First-principles data

Zn3S2Se (P3m1, no. 156) (biaxially strained by +3% in the (0001) plane) was studied in DFT-PBEsol, where its average electron effective mass equals 0.13 m_e.
EuH2 (europium hydride) (Fm-3m, no. 225) was studied in DFT-PBEsol, where its calculated density equals 6.241 g/cm^3, its average nearest-neighbour interatomic distance equals 2.370 Å, its a equals 5.472 Å and its shortest interatomic distance involving Eu equals 2.370 Å.
As measured, LaB6 (Pm-3m) has a highest zone-centre phonon of 1258 cm⁻¹ (single crystal, A1g mode, highest of the Raman-active modes, Raman scattering). Within MACE-MPA-0 (machine-learned potential), LaB6 (lanthanum boride) (Pm-3m, no. 221) (remark: without LO-TO splitting) is found to have a top zone-centre optical mode of 1246 cm⁻¹.
Within GFN1-xTB (tight binding), Al7P6As (R3m) is found to have a Voigt–Reuss–Hill shear modulus of 36.47 GPa, a VRH Young's modulus of 92.97 GPa, a C11 of 125.1 GPa, a C12 of 44.66 GPa, a C13 of 36.52 GPa and a C33 of 133.6 GPa.
When unstrained CrSb2 (I4/mcm) is measured, the saturation moment per atom is 0.4 μB (saturation moment). CrSb2 (chromium antimonide) (Pnn2, no. 34) (ε_[010] = -2.4%, uniaxial) was studied in DFT-PBE, where its magnetization M equals 0.00 Bohr magnetons per atom.
Experimentally, NiSi (orthorhombic Pnma) has a = 5.186, b = 3.331 Å (Pnma setting, powder XRD, on the paper's own axes). Experimentally, unstrained NiSi (B31 (MnP type), Pnma) has a density of 5.86 g/cm³. B31 NiSi (biaxially strained by +1.2% in the (100) plane) was studied in DFT-PBE, where its a equals 5.099 Å, its cell length b equals 3.430 Å, its c equals 5.670 Å, its calculated density equals 5.812 g/cm^3, its average nearest-neighbour interatomic distance equals 2.292 Å and its min. Si–1NN distance equals 2.292 Å.
NbMoS3Se (P3m1) (at 6 GPa) was studied in PBE+D3(BJ), where its volume equals 17.0 A^3/atom.
Within DFT-PBEsol, a free-standing 2D crystal of ZnGeCl6 is found to have an IP of 7.64 eV.
ordered In0.5Ga0.5S (P63mc, no. 186) was studied in r2SCAN+rVV10, where its heat of formation equals -0.76 eV/atom.
Ta2NbSi6 (tantalum niobium silicide) (C222, no. 21) (at 2.5 GPa) was studied in DFT-PBE, where its volume equals 14.5 A^3/atom.
Ti4CN3 (Cmmm) (+1% biaxial strain in the (100) plane) was studied in DFT-PBE, where its average DOS within approximately ±0.2 eV of the Fermi level equals 0.383 states/eV per atom, its E_strained − E_unstrained equals 3.413 meV per atom and its average of the two in-plane principal stresses (tension taken as positive) equals 5.637 GPa.
VPdGe (vanadium palladium germanide) (P4/nmm, no. 129) was studied in vdW-DF-cx, where its average DOS within approximately ±0.2 eV of the Fermi level equals 0.961 states/eV per atom.
In experiments on Ca3WO6 (P21/c), the volume is 12.91 Å³/atom (diffraction). Within CHGNet 0.3.0 (machine-learned potential), Ca3WO6 (calcium tungsten oxide) (R-3, no. 148) is found to have a volume of 14.4 A^3/atom.
Within MACE-MPA-0 (machine-learned potential), PtLiSi (F-43m) (+3% biaxial strain in the (001) plane) is found to have a volume of 15.9 A^3/atom.
NbSi4C3Ge2 (P3m1, no. 156) was studied in GFN1-xTB (tight binding), where its average DOS within approximately ±0.2 eV of the Fermi level equals 0.569 states/eV per atom.
NbW2 intermetallic (I4/mmm, no. 139) (biaxially strained by -0.8% in the (001) plane) was studied in PET-MAD-S 1.6 (machine-learned potential), where its E_strained − E_unstrained equals 2.291 meV per atom and its average of the two in-plane principal stresses (tension taken as positive) equals -2.787 GPa.
Within DFT-PBEsol, Fe3PtNi4 intermetallic (P4/mmm, no. 123) (ε_[001] = +0.5%, uniaxial) is found to have an average transverse strain of -0.200 %.
In experiments on unstrained MgI2 (P-3m1), the volume is 34.18 Å³/atom (150 K, diffraction). MgI2 (magnesium iodide) (R-3m, no. 166) (biaxially strained by -1.5% in the (0001) plane) was studied in PBEsol+D3(BJ), where its volume equals 31.1 A^3/atom.
Within PW91, CeN2 (Fm-3m) (at 6 GPa) is found to have an average DOS within approximately ±0.2 eV of the Fermi level of 0.852 states/eV per atom and a mean Fermi velocity ⟨v_F⟩ of 3.847 10⁵ m/s.
Within MACE-MPA-0 (machine-learned potential), NbTi2MoN4 (niobium titanium molybdenum nitride) (P4/mmm, no. 123) is found to have a heat of formation of -1.17 eV/atom.
ScGaO3 (scandium gallium oxide) (R32, no. 155) (under biaxial strain of +2.4% in the (0001) plane, other dimensions fixed) was studied in SevenNet-l3i5 (machine-learned potential), where its E_strained − E_unstrained equals 17.23 meV per atom and its average of the two in-plane principal stresses (tension taken as positive) equals 9.938 GPa.
HfZr2VN2 (Amm2) (on the lattice of HfZr2TiN2) was studied in DFT-PBEsol, where its average DOS within approximately ±0.2 eV of the Fermi level equals 0.526 states/eV per atom.
HfY2SiO7 (Cm, no. 8) (ε_[001] = +0.5%, uniaxial) was studied in DFT (LDA), where its average electron effective mass equals 0.48 m_e.
As measured, unstrained La3TaO7 (orthorhombic weberite, Cmcm) has a band gap of 4.6 eV. La3TaO7 (lanthanum tantalum oxide) (Cmmm, no. 65) (biaxially strained by -1% in the (001) plane) was studied in HSE06@PBE, where its calculated lowest direct bandgap equals 5.493 eV.
A free-standing 2D crystal of SnS2 (tin sulfide) was studied in DFT (LDA), where its IP equals 6.91 eV.
Experimentally, SrO (Fm-3m) has a highest zone-centre phonon of 224.2 cm⁻¹ (TO mode). Within SevenNet-0 (machine-learned potential), B1 SrO (remark: without LO-TO splitting) is found to have a top zone-centre optical mode of 194 cm⁻¹.
Al4P2AsSb (Pmm2, no. 25) (biaxially strained by -3% in the (010) plane) was studied in PBE+D3(BJ), where its E_strained − E_unstrained equals 19.30 meV per atom and its average of the two in-plane principal stresses (tension taken as positive) equals -4.568 GPa.
Within DFT-r2SCAN, TiNbC2 (titanium niobium carbide) (P4/mmm, no. 123) (biaxially strained by +4.5% in the (001) plane) is found to have an average DOS within approximately ±0.2 eV of the Fermi level of 0.328 states/eV per atom and a mean Fermi velocity ⟨v_F⟩ of 6.478 10⁵ m/s.
antifluorite K2ReBr6 (Fm-3m) (+1.2% biaxial strain in the (001) plane) was studied in DFT-PBEsol (remark: not the ground state), where its largest local spin magnetic moment μ_spin equals 2.303 μ_B.
Within PET-OMat-S (machine-learned potential), ordered Si0.5Ge0.5 (Pmma, no. 51) (biaxially strained by +0.5% in the (001) plane) is found to have an E_strained − E_unstrained of 0.468 meV per atom and an average of the two in-plane principal stresses (tension taken as positive) of 0.683 GPa.
CuInAl intermetallic (F-43m, no. 216) was studied in SevenNet-0 (machine-learned potential), where its Voigt–Reuss–Hill shear modulus equals 15.37 GPa, its VRH Young's modulus equals 43.09 GPa, its C11 equals 96.26 GPa, its C12 equals 61.74 GPa, its C44 equals 14.22 GPa and its Hill-averaged Poisson ratio equals 0.402.
Within MACE-MPA-0 (machine-learned potential), LaYAl2O6 (R32) (-0.75% biaxial strain in the (10-10) plane) is found to have a volume of 10.7 A^3/atom.